First-principles data

Task: estimate the r2SCAN result for Ir2MnSn (#225).
Answer: volume per atom 15.6 Å³ per atom

Q: What does r²SCAN+rVV10 give for ordered Sn0.5Ge0.5Se (#160)?
A: The volume per atom is 26.1 Å³ per atom.

Task: estimate the r2SCAN result for Mg5Al6O14 (#10).
Answer: volume per atom 9.3 Å³ per atom

Q: What does r2SCAN give for CaGa2Si2As2 (#166)?
A: The volume per atom is 22.1 Å³ per atom.

Task: estimate the r²SCANh result for NaNbO3 (Cmc21).
Answer: volume per atom 11.8 Å³ per atom
Measurements on NaNbO3 (Pbcm) find a volume of 11.92 Å³/atom (diffraction).

Task: estimate the PBEsol result for GaHf5N8 (#216).
Answer: volume per atom 12.7 Å³ per atom

Task: estimate the r²SCAN+U result for Mg3VO4 (#13).
Answer: volume per atom 9.5 Å³ per atom

Task: estimate the r2SCAN result for Ti2Mo2In (#139).
Answer: volume per atom 17.0 Å³ per atom

Task: estimate the r2SCAN result for BaPb14Ti16SnO48 (#99).
Answer: volume per atom 13.3 Å³ per atom

Q: What does r²SCAN+rVV10 give for SiB4As3 (#215)?
A: The volume per atom is 13.4 Å³ per atom.

Task: estimate the r²SCAN+rVV10 result for Si7C9 (#156).
Answer: volume per atom 9.7 Å³ per atom

Q: What does optB86b-vdW give for PtTe2 (P-3m1)?
A: The volume per atom is 25.0 Å³ per atom.
In experiments on it, the volume is 24.43 Å³/atom (diffraction).

Task: estimate the r2SCAN result for LaOSe (#64).
Answer: volume per atom 21.0 Å³ per atom

Q: What does r2SCAN give for L12 Co3Pt?
A: The volume per atom is 12.2 Å³ per atom.

Task: estimate the r²SCAN+rVV10 result for BiInS2 (#12).
Answer: volume per atom 25.7 Å³ per atom

Task: estimate the r²SCAN+rVV10 result for ZnGa4Sb4Te (#1).
Answer: volume per atom 28.5 Å³ per atom

Q: What does r2SCAN give for Ruddlesden-Popper Ba2ZrO4?
A: The volume per atom is 16.9 Å³ per atom.
Experimentally, Ba2ZrO4 (I4/mmm) has a volume of 17.16 Å³/atom (diffraction).

Q: What does r2SCAN give for Mn3Fe4Co8Ni (#221)?
A: The volume per atom is 11.4 Å³ per atom.

Q: What does HSE06 give for calcium orthostannate (#55)?
A: The volume per atom is 13.0 Å³ per atom.
When it is measured, the volume is 13.02 Å³/atom (diffraction).

Task: estimate the r2SCAN result for NaCu3O4 (Pm-3n).
Answer: volume per atom 9.9 Å³ per atom

Task: estimate the r2SCAN result for Mn3NTe (#221).
Answer: volume per atom 15.1 Å³ per atom

Task: estimate the r2SCAN result for Li3CuS8 (#18).
Answer: volume per atom 17.2 Å³ per atom

Task: estimate the r²SCANh result for K2CdSiTe4 (#121).
Answer: volume per atom 33.6 Å³ per atom

Q: What does LDA give for BaPt2B2 (#139)?
A: The volume per atom is 16.8 Å³ per atom.